We ran PBE on Ti6Pt2B [P-62m, #189] and found that its mass per unit volume is 8.19 g/cc, its decomposition energy (negative if stable) is 181 meV/atom, its cohesion energy is 6.00 eV per atom and its electronic density of states at the Fermi level N(EF) is 1.36 per eV per atom.
We ran PBE on layered antiperovskite Li7O2Br3 [I4/mmm, #139] and found that its volume per atom is 14.3 A^3/atom. In the lab, it shows a volume of 14.66 Å³/atom (diffraction).